[r2SCAN] TiTaCr [C2]: formation energy = 0.05 eV per atom
[r2SCAN+rVV10] ZnTi2GeS6 [Pm]: mass density = 3.53 g/cm³, decomposition energy ΔEd (compound minus competing phases) = 52 meV atom⁻¹, cohesive energy (E_coh) = 4.52 eV per atom, density of states at the Fermi level = 0.16 per eV per atom
[r2SCAN] Sr5O4 [P-3m1, #164]: atomic volume = 20.3 Å^3/atom
[r2SCAN+rVV10] Si3P4 [Pnma]: formation energy = -0.16 eV per atom
[r2SCAN+rVV10] rock-salt ZnS [Fm-3m], no spin: atomic volume = 16.0 Å^3/atom; vs lab value: ZnS (10-layer polytype, P63mc): volume 19.76 Å³/atom (diffraction)
[r2SCAN] Na2LiVO4 [I-4, #82]: total magnetic moment per atom = 0.00 μB per atom
[r2SCAN] NbMnFeAl (210) [F-43m, #216]: surface formation energy = 2.22 J/m²
[HSE06] LiSi2N3 [Cmc21, #36]: atomic volume = 9.7 Å^3/atom
[optB86b-vdW] SbBr4Cl5 [P-1]: formation energy = -0.44 eV per atom
[r2SCAN] Cs3TlI4 [R-3m]: formation energy = -1.51 eV per atom
[HSE06] Li3Sc4Cr3O6(CO3)6 [P-1, #2]: calculated energy band gap = 4.38 eV
[r2SCAN+rVV10] BiMoSbSe5 [P1]: mass density = 6.13 g/cm³, decomposition energy ΔEd (compound minus competing phases) = 54 meV atom⁻¹, cohesive energy (E_coh) = 3.56 eV per atom
[r2SCAN+rVV10] Al2WO6 [P42/mnm], no spin: calculated energy band gap = 2.00 eV
[r2SCAN+rVV10] Ag5AlS4 [Ama2, #40]: calculated minimum vertical gap between the valence and conduction bands = 1.48 eV
[HSE06] Mn2O(PO4) [C2/c, #15]: calculated minimum vertical gap between the valence and conduction bands = 2.85 eV, mass density = 3.99 g/cm³, decomposition energy ΔEd (compound minus competing phases) = 23 meV atom⁻¹
[r2SCAN+rVV10] FeBSe3 [Pmn21, #31]: mass density = 5.37 g/cm³, decomposition energy ΔEd (compound minus competing phases) = 200 meV atom⁻¹, cohesive energy (E_coh) = 3.97 eV per atom
[r2SCAN] CaSc2O4 (101) [Pmmn, #59]: surface formation energy = 1.21 J/m²
[r2SCAN] ZnBeWMoN4 [P3m1]: atomic volume = 9.6 Å^3/atom
[r2SCAN] SrFe2S4 (100) [I422, #97]: surface formation energy = 0.26 J/m²
[r2SCAN] SrV2O4Se2 [P21, #4]: formation energy = -2.24 eV per atom
[r2SCAN] La3MnFe2C6 [Amm2, #38]: modulus of rigidity = 79 GPa, elastic modulus = 196 GPa
[r2SCAN] SrGeO2 [P21/m, #11]: total magnetic moment per atom = 0.00 μB per atom
[the learned potential PET-OMATPES, at its own relaxed structure and not DFT's] MnGa2 [P4/mmm, #123]: MLIP-relaxed volume = 15.16 Å^3/atom, MLIP formation energy (MLIP-relaxed structures) = -0.203 eV per atom, MLIP energy above competing phases (MLIP-relaxed structures) = 10 meV atom⁻¹
[r2SCAN] TiMo2In [Fm-3m, #225]: formation energy = 0.30 eV per atom